First-principles data

r2SCAN run on Cs2TiPCl (No. 187), (11-20)-oriented surface, 6.4 Å film finished: ionization energy = 2.94 eV
WC run on CaBaS2 (R-3m), (11-20) surface, 8.5 Å film finished: ionization energy = 4.15 eV
WC run on zinc-blende cadmium monosulfide, (110)-oriented surface, 16.5 Å film finished: ionization energy = 5.93 eV [experiment: CdS (phase not stated): ionisation energy = 6.7 eV (single crystal, (110) face, 1x1 surface)]
r2SCAN run on Mg5S3Se2 (No. 8), (010)-oriented surface, 6.1 Å film finished: ionization energy = 6.20 eV
PBEsol run on B1 potassium hydride, (001)-oriented surface, 5.6 Å film finished: ionization energy = 3.80 eV
WC run on Ge2SSe (No. 11), nanosheet, 3 layers finished: ionization energy = 4.74 eV [experiment: Ge2SSe (alloy, Pnma): ionisation energy = 5.6 eV (XPS)]
r2SCAN run on CuGaO2 (Pna21), (100) surface, 10.7 Å film finished: ionization energy = 5.09 eV
PBEsol+D3(BJ) run on rock-salt zinc monoxide, (001)-oriented surface, 6.4 Å film finished: ionization energy = 4.82 eV [experiment: ZnO (P63mc): ionisation energy = 7.4 eV]
HSE06+D3(BJ) run on aluminium antimonide (AlSb), (110)-oriented surface, 4.4 Å film finished: ionization energy = 5.59 eV [experiment: ionisation energy = 5.22 eV ((110) face)]
PBEsol run on MoW2S6, nanosheet finished: ionization energy = 5.82 eV
PBE run on Ga2AsSb (P3m1), (11-20) surface, 10.6 Å film finished: ionization energy = 4.78 eV
PBEsol run on chalcopyrite copper indium selenide (No. 122), (110)-oriented surface, 6.1 Å film finished: ionization energy = 5.16 eV [experiment: CuInSe2 (I-42d): ionisation energy = 5.65 eV (single crystal, (011) face, photoelectron spectroscopy)]
r2SCAN run on WSTe (R3m), sheet, 1 layer (remark: doubtful) finished: ionization energy = 5.94 eV
PBE+D3(BJ) run on GaAl2N2As (No. 4), (100)-oriented surface, 10.3 Å film finished: ionization energy = 5.33 eV
HSE06@PBE run on YGaO3 (No. 12), (001)-oriented surface, 12.0 Å film finished: ionization energy = 7.79 eV
PBE run on germanium(IV) oxide (GeO2), thin film exposing the (001) face, about 11 Å thick, with Se for the outermost O finished: ionization energy = 6.31 eV